Calculated properties

CsAgO2 (Cmcm) / r2SCAN+rVV10 with independent particles and HSE06's gap, at 589 nm / birefringence at 589 nm, if that lies below the direct gap 0.703 / refractive index at 589 nm, if that lies below the direct gap 2.09
RhInNa₂F₈ (P-1) / HSE06 hybrid DFT / calculated band gap 3.9 eV
In₂ScCl₄F (P4/mmm) / r2SCAN+rVV10 / density 3.36 g/cm³ / energy above competing phases 8 meV/atom / cohesive energy 4.01 eV/atom
TiZnBi₂O₆ (R3) / r2SCAN meta-GGA / volume 13 Å³ per atom
IClF2 (Pnma) / r2SCAN+D4 / field gradient Vzz at I -201.96 10²¹ V/m² / asymmetry η of the gradient at I 0.24 / frequency of ¹²⁷I's highest NQR line 996.6 MHz
PtNi₂Ta (I4/mmm) / r2SCAN meta-GGA / volume 13 Å³ per atom
KAsH₂ (C2) / r2SCAN meta-GGA / Debye mean of the sound speeds 1.98 km/s / highest sound speed in any direction 3.60 km/s / lowest sound speed in any direction 1.39 km/s / acoustic impedance of a polycrystal 7.1 MRayl / least lattice thermal conductivity at 300 K by Cahill's model 0.47 W/(m K)
CaTlF₃ (R-3) / a learned potential, harmonic, on a structure that the potential relaxed and DFT didn't / lowest optical phonon at Γ (negative if imaginary) by a learned potential 42 cm⁻¹ / highest phonon at Γ without the LO shift by a learned potential 361 cm⁻¹ / lowest phonon among the waves that double the cell (negative if imaginary) by a learned potential 22 cm⁻¹ / most imaginary phonon (negative, or 0 if there is none) by a learned potential 0 cm⁻¹ / top of the phonon spectrum by a learned potential 445 cm⁻¹ / mean phonon frequency by a learned potential 191 cm⁻¹
LaKSe₃ (Pmmn) / r2SCAN+rVV10 / volume 30 Å³ per atom
Ba2ThS6 (P42/nmc) / HSE06 hybrid DFT / calculated band gap 2.3 eV; vs experiment: band gap 2.46 eV (optical measurement)
CaGeF (R-3m) / r2SCAN meta-GGA / volume 19 Å³ per atom
AlPdCa (Cmcm) / r2SCAN meta-GGA / volume 21 Å³ per atom
Bi2S3 (R-3m) / r2SCAN+D4 / volume 26 Å³ per atom; vs experiment: Bi2S3 (Pnma): volume 25.35 Å³/atom (diffraction)
Cd3O2S (Cmc21) / HSE06 hybrid DFT / volume 19 Å³ per atom
RbLiSnO2 (C2/m) / r2SCAN, of the electrons alone / refractive index 1.908 / birefringence 0.270
La₄O₅Br₂ (P-4m2) / r2SCAN meta-GGA / density 5.79 g/cm³ / cohesive energy 6.37 eV/atom
Mo₂PoO₈ (P3m1) / HSE06 hybrid DFT / calculated least direct gap 4.53 eV
PbSnOF2 (C2/m) / HSE06 hybrid DFT / calculated band gap 3.0 eV
Ba₂H₃Cl (P-3m1) / r2SCAN+rVV10 / calculated band gap 2.5 eV
WI₅Br (C2/m) / rev-vdW-DF2 / formation energy -0.1 eV per atom
SnZnPt (F-43m) / DFT (PBE) / magnetic moment 0.0 μB per atom
hexagonal LaCl3 (P63/m) / r2SCAN meta-GGA / volume 27 Å³ per atom
Pd₄ScLu₃ (Im-3m), wavelength: 633, thickness: 10 / PBEsol, from the optical spectrum / plasma energy of the free electrons 6.69 eV
Zn₂P₂Se₆ (C2/m) / r2SCAN+rVV10 / volume 23 Å³ per atom